Simulation summary

Crystal  Space group  Case  expt.  Functional  Remark  Result
BiSbSTe₂  R3m  -  -  DFT (LDA)  -  calculated smallest direct gap 0.288 eV
PbCd₄S₄Se  I4̄m2  -3% (100) biaxial strain  -  SevenNet-l3i5+D3(BJ) (machine-learned potential)  -  energy relative to the unstrained cell 8.513 meV/atom; mean in-plane stress, positive in tension -1.552 GPa
Sr₃HfTi₂O₉  P4/mmm  -  -  DFT-r2SCAN  -  lattice constant a 3.994 Å; lattice constant c 11.89 Å; density 5.961 g/cm³; mean distance to the nearest neighbour 2.128 Å; shortest distance from Hf to its first shell of neighbours 1.997 Å; longest distance from Hf to its first shell of neighbours 2.081 Å
Al₃PAs₂  P3m1  -  -  GFN1-xTB (tight binding)  -  volume 21.5 Å³/atom
In₂PAs  P4̄m2  -  -  GW (G₀W₀@PBE)  -  calculated band gap 0.60 eV
wurtzite CdSe  -  -  volume 28.05 Å³/atom (diffraction)  Stillinger-Weber (force field)  -  volume 27.7 Å³/atom
LaTi3Si4  Pm  -1.2% biaxial strain in the (010) plane  -  DFT-r2SCAN  -  longest distance from Si to its first shell of neighbours 3.197 Å; strain normal to the (010) plane 0.845 %
Al₃N₂P  Imm2  -  -  DFT-r2SCAN  doubtful: it includes the strain energy of another functional's geometry  formation energy -1.15 eV/atom
InCuS  Pma2  -  -  SevenNet-l3i5 (machine-learned potential)  doubtful: it includes the strain energy of another functional's geometry  formation energy -0.12 eV/atom
ZrMoN₂  C2/m  -  -  PET-MAD-S 1.6 (machine-learned potential)  -  bulk modulus 247 GPa
TiAl₃O₆  R3  -  -  MACE-MPA-0 (machine-learned potential)  -  volume 9.2 Å³/atom
PtCoNi₆  P4/mmm  -  -  DFT-PBEsol  -  magnetic moment 0.75 μB/atom
ReSSe  -  sheet  -  DFT-r2SCAN  -  mean distance to the nearest neighbour 2.434 Å; height between the outermost atoms 3.291 Å; lattice constant a 3.184 Å; mean distance from the Re site to its 6 nearest neighbours 2.470 Å
NaLaTi₂O₆  I4̄2m  -  -  DFT (LDA)  doubtful: it includes the strain energy of another functional's geometry  formation energy -3.37 eV/atom
BaNi₂GePb  I4mm  -  -  PET-OMat-S (machine-learned potential)  -  formation energy -0.29 eV/atom
KIr4O8  I4/m  -1% biaxial strain in the (001) plane  -  DFT-PBE  -  energy relative to the unstrained cell 1.715 meV/atom; mean in-plane stress, positive in tension -2.135 GPa
W₂SSe₃  P3m1  -  -  optB88-vdW  -  energy relative to the Pmn21 order 5.449 meV/atom
WNb₂ReS₈  P6̄m2  -  -  PBE+D3(BJ)  -  formation energy -0.94 eV/atom
CdHgSeTe  P3m1  -  -  Stillinger-Weber (force field)  without LO-TO splitting  highest zone-center phonon 240 cm-1
ZrTi₃Se₈  P4̄m2  -  -  DFT-PBEsol  -  volume 22.4 Å³/atom
LiZrNbAg  Pmm2  -  -  PBEsol+D3(BJ)-ATM  -  calculated band gap 0.00 eV
TiVO₄  I4̄m2  +1% strain applied along the [001] axis  -  revTPSS  -  density of states within about 0.2 eV of the Fermi level 0.538 states/eV per atom; spin polarisation near the Fermi level 99.06 %; largest spin moment on one atom 1.006 μB
Ga₂TeSe  R3m  -3.6% (0001) biaxial strain  -  rev-vdW-DF2  -  energy relative to the unstrained cell 22.39 meV/atom; mean in-plane stress, positive in tension -3.757 GPa
NbWGe₂Si₂  Cm  +2% (001) biaxial strain  -  DFT-PBEsol  -  lattice constant a 8.964 Å; lattice constant b 3.348 Å; lattice constant c 6.500 Å; density 8.791 g/cm³; mean distance to the nearest neighbour 2.676 Å; shortest distance from Nb to its first shell of neighbours 2.683 Å